DFT-PBEsol gives TaTe4 in P4/mcc a length of lattice vector a of 6.489 angstrom, a c of 6.771 angstrom, a mass per unit volume of 8.053 g/cm³, a mean nearest-neighbor separation of 2.861 angstrom and a min. internuclear distance of 2.861 angstrom. Experiment gives TaTe4 (P4/mcc) a = 6.51, c = 6.81 Å (powder X-ray diffraction).
DFT-PBE predicts that nitrogen-site carbon (CN) (site 1 of 4) in Sc₅InN₆ in Cmmm, No. 65 (1/12 substitution) has a length of lattice vector a of 4.567 angstrom, a b-axis length of 13.78 angstrom, a c of 4.539 angstrom, a doped-site bond distance d_avg, averaged over the 6 nearest neighbours of 2.290 angstrom and a relative change in volume per atom of 0.881 %.
DFT-r2SCAN predicts that nitrogen-site sulfur (SN) (next to 3 Hf and 3 Zr) in HfZr₂CN₂ in P3m1, No. 156 (doped with 12.5% sulfur) has a length of lattice vector a of 3.299 angstrom, a c of 8.081 angstrom, a doped-site bond distance d_avg, averaged over the 6 nearest neighbours of 2.499 angstrom and a relative change in volume per atom of 3.894 %.
DFT-PBEsol predicts that S substituting for P in Ga3PAs2 in P3m1 (1 in 4) has a length of lattice vector a of 3.976 angstrom, a c of 9.660 angstrom, a doped-site bond distance d_avg, averaged over the 4 nearest neighbours of 2.468 angstrom and a relative change in volume per atom of 1.126 %.